Computed values

crystal & symmetry & case & experiment & theory & calculated band-gap energy [eV] \\
\hline
Zn4Ga6AlIn5 & C2/m & - & - & PBEsol & 0.00 \\
TaTi & P4/nmm & (001) slab, 12.9 Å thin film & - & HSE06 & 0.00 \\
Sn6SSe5 & C2/m & (010) surface, 18.9 Å film & - & HSE06 & 0.00 \\
AgBiSn & I4mm & (100) slab, 6.7 Å thin film & - & HISS & 0.00 \\
Ag$_6$Pt$_5$ & C2/m & (001) slab, 13.3 Å thin film & - & HSE06 & 0.00 \\
dilithium metasilicate & Cmc2$_1$ & - & - & PBEsol+D3(BJ) & 5.29 \\
BeSiTe$_4$Tl$_2$ & I$\bar{4}$2m & (100) slab, 8.3 Å thin film & - & PBEsol & 0.52 \\
Ag$_2$Cu$_3$ & P4/mmm & (100) slab, 4.2 Å thin film & - & HSE06 & 0.00 \\
TaHf2S4TeSe & Cm & - & - & HISS & 0.00 \\
cesium hexachloroselenate(IV) & Fm$\bar{3}$m & (110) slab, 7.3 Å thin film & - & HSE12s & 3.78 \\
Al$_2$TiV & - & slab model of the (100) surface, ~8 Å slab cut parallel to {110} of the tetragonal parent structure, with Ga occupying the outermost Al sites & - & HSE06 & 0.00 \\
C$_2$Hf$_3$N$_3$Ti$_2$ & Imm2 & (010) slab, 4.5 Å thin film & - & HSE12 & 0.00 \\
CsCl-type TcV & - & (110) slab, 8.5 Å thin film & - & PBEsol & 0.00 \\
Ca2ZnNSb & P4/mmm & - & - & sX-LDA & 0.00 \\
AsHfMo & P$\bar{6}$2m & (10$\bar{1}$0) slab, 6.1 Å thin film & - & HSE06 & 0.00 \\
Cl$_6$Ta$_2$Zn & C2/m & - & - & LDA & 0.00 \\
SbSeCl & P3m1 & sheet, 1 layer & - & r2SCAN+D3(BJ) & 1.61 \\
Ba4Zn3CdO4S4 & Cm & - & - & PBEsol & 2.16 \\
Al$_2$FeMn & Cmcm & (110) slab, 4.1 Å thin film & - & r2SCAN & 0.00 \\
CaSc$_2$Zn$_9$ & C2/m & (100) slab, 12.8 Å thin film & - & PBEsol & 0.00 \\
Ag$_2$BiCa$_4$S$_8$Sb & C2/m & - & - & PBE0 & 2.54 \\
GaI2 & C2 & (100) surface, 8.2 Å film & - & HSE06 & 3.53 \\
HfScSn & - & slab model of the (100) surface, ~8 Å slab cut parallel to {110} of the tetragonal parent structure, with Ti occupying the outermost Sc sites & - & HSE06 & 0.00 \\
CoGeTe & Pbca & (001) slab, 11.0 Å thin film & bulk CoGeTe (orthorhombic, Pbca): band gap = 0.6 eV (approximate) & HSE06 & 0.88 \\
orthorhombic antiperovskite Ba$_3$OSi & - & (001) slab, 7.4 Å thin film & bulk Ba3OSi (orthorhombic inverse perovskite, Pnma): band gap = 0.62 eV (ceramic, 300 K, diffuse reflectance) & HISS & 0.40 \\
Co$_4$NiPt$_4$ & I4/mmm & (100) slab, 7.9 Å thin film & - & LDA & 0.00 \\
dititanium carbide & - & slab model of the (100) surface, ca. 10 Å thick, outermost titanium exchanged for tantalum & - & rMS-RPBEl & 0.00 \\
V3MoRu12 & Imm2 & - & - & r2SCAN & 0.00 \\
AlCuNi$_2$ & I$\bar{4}$m2 & (100) slab, 5.3 Å thin film & - & optB88-vdW & 0.00 \\
AgCu & R$\bar{3}$m & - & - & HSE06 & 0.00 \\
AlZn$_4$ & - & slab model of the (10$\bar{1}$1) surface, slab thickness ca. 10 Å, Miller indices {733} in the underlying cubic lattice, Cd substitution at the outermost Zn positions & - & HSE06 & 0.00 \\
Ca2MgIn6 & P-3m1 & (11-20) surface, 9.6 Å film & - & HSE12s & 0.00 \\